First-principles data

crystal, symmetry, method, atomic volume [Å³/atom], measured
V2CuGa, P21/m, HSE06 hybrid DFT, 13.2, -
Ba2SrPbO5, P-42m, r2SCAN meta-GGA, 20.3, -
K6Na6BiSb3, Cm, PET-OMat-S (machine-learned potential), 37.1, -
mercury(II) cyanamide, C2/m, HSE06 hybrid DFT, 14.2, HgCN2 (P21/c): volume = 15.25 Å³/atom (diffraction)
PbVAsO6, P312, r2SCAN meta-GGA, 12.7, -
HgZn2O3, Fdd2, DFT (PBEsol), 13.4, -
Cu2NiSiO5, C2/m, r2SCAN meta-GGA, 11.2, -
Cu2SiS3, Cmc21, r2SCAN meta-GGA, 17.4, -